Computed values

formula	space group	case	experiment	method	result
tetragonal Ru$_2$ZrAl	P4/mmm	(001)-oriented surface	-	r2SCAN	surface energy γ 2.52 J/m2
rhombohedral HgCdTe$_2$	R3m	(01$\bar{1}$8)-oriented surface	-	r2SCAN+rVV10	surface energy γ 0.31 J/m2
orthorhombic Ni$_2$SiP	Pnma	non-spin-polarized	-	r2SCAN	D$_{calc}$ 5.93 g/cc; E$_{coh}$ 4.74 eV per atom; Fermi-level density of states 0.498 per eV per atom
tetragonal Sr$_2$HfGeO$_6$	I4/m	-	-	r2SCAN, averaged at 300 K, over all directions	average hole effective mass 1.82 m₀
orthorhombic Hf$_3$O	Cmmm	(201)-oriented surface	-	r2SCAN	surface energy γ 2.06 J/m2
triclinic Mn$_{11}$ScGe$_{11}$BO$_{36}$	P1	-	-	HSE06	computed bandgap energy 2.77 eV
orthorhombic Al$_2$SnS$_4$	Pccn	-	-	HSE06	computed smallest direct band-gap energy E$_g$,dir 2.95 eV
triclinic Cs$_{12}$Ag$_5$CuGeTa$_5$Te$_5$S$_{19}$	P1	-	-	r2SCAN+rVV10	largest local moment 0.42 μB; magnetisation μ$_{0M}$ 0.00 T; energy of the lowest non-ferromagnetic order relative to the ferromagnetic state -5 meV per magnetic atom
YNiIn2	I4mm	-	YNiIn2 (Cmcm): volume 20.52 Å³/atom (diffraction)	PBEsol	cell volume per atom 19.8 A^3/atom
cubic NiIn$_8$Te$_6$	Fm$\bar{3}$m	-	-	r2SCAN	formation energy from the elements -0.23 eV per atom
hexagonal Ca$_3$PbO	P6$_3$/mmc	-	-	HSE06	formation energy from the elements -1.60 eV per atom
tetragonal Sc$_4$In$_2$O	I4/mmm	-	-	r2SCAN	E$_{surf}$ for the lowest-energy termination of the most easily formed face 0.77 J/m2; work function of the most stable termination of the lowest-energy surface 3.62 eV
orthorhombic Co$_8$UO$_4$(SO$_4$)$_7$	Cmm2	-	-	r2SCAN+U	D$_{calc}$ 4.39 g/cc; E$_{hull}$ (compound itself excluded from the hull) 63 meV per atom
tetragonal LaSi$_2$	P4$_2$/mmc	-	-	r2SCAN	minimum anti-site pair energy 5.05 eV
Na2Mg2NiAl22Ti2O41	C2/m	-	-	r2SCAN	formation energy from the elements -3.16 eV per atom
ScFeCo	Imma	(110) surface	-	r2SCAN	surface energy γ 2.22 J/m2
tetragonal Hf$_2$ReIr	P4/mmm	(311)-oriented surface	-	r2SCAN	surface energy γ 2.86 J/m2
Hf2Cd2N	P-3m1	(0001) surface, slab: large	-	RPBE	E$_{ads}$(O) from RPBE 1.06 eV
monoclinic Al$_3$VO$_6$	Pc	(10$\bar{1}$)-oriented surface	-	r2SCAN+U	surface energy γ 1.71 J/m2
triclinic Zn$_{11}$InTe$_8$Se$_4$	P1	non-spin-polarized	-	r2SCAN+rVV10	cell volume per atom 26.8 A^3/atom
tetragonal Bi$_2$O$_2$Se	I4/mmm	-	-	r2SCAN+rVV10	D$_{calc}$ 9.58 g/cc; E$_{hull}$ (compound itself excluded from the hull) -70 meV per atom; E$_{coh}$ 3.81 eV per atom
TiMoN2	R-3m	-	-	r2SCAN	cell volume per atom 9.7 A^3/atom
Ga3AsS3	R3m	-	-	r2SCAN	donor level depth E$_C$ − E$_D$ (hydrogenic model) 30.4 meV; orbit radius of a donor electron in the hydrogenic model 21.0 angstrom; static dielectric constant for point-charge screening 11.2
Ga2AlSe2S2	P63/mmc	(0001) surface	-	r2SCAN+rVV10	electron affinity E$_{ea}$ calculated with a semilocal XC functional 5.63 eV; semilocal ionisation potential IP = E$_{vac}$ − E$_V$ 7.46 eV
rhombohedral Zn$_5$InTe$_6$	R3m	-	-	r2SCAN	bulk modulus B$_0$ 44 GPa
rhombohedral Cs$_2$Sc$_{15}$In$_{14}$Te$_{31}$	R3	-	-	r2SCAN+rVV10	D$_{calc}$ 5.63 g/cc; E$_{hull}$ (compound itself excluded from the hull) 55 meV per atom; E$_{coh}$ 3.91 eV per atom; Fermi-level density of states 0.03 per eV per atom
orthorhombic La$_5$Th$_3$Ge$_6$	Amm2	(104)-oriented surface	-	r2SCAN	surface energy γ 0.91 J/m2
monoclinic SrB$_4$N$_5$H	P2$_1$/c	-	-	r2SCAN	formation energy from the elements -1.21 eV per atom
CaMgTe2	R-3m	-	-	DD-RSH-CAM with spin-orbit coupling	computed bandgap energy 2.38 eV
Ba5Ag2(TeO6)(PO4)2	R-3m	-	-	the study of doping limits (r2SCAN, against HSE06's band edges)	n-type doping limit below the CBM 2.37 eV
orthorhombic Ba$_4$Zr$_{27}$InPb$_4$	Cmm2	-	-	r2SCAN	bulk modulus B$_0$ 40 GPa
rhombohedral HfZr$_2$Sn$_2$N$_2$	R$\bar{3}$m	-	-	r2SCAN	formation energy from the elements -1.19 eV per atom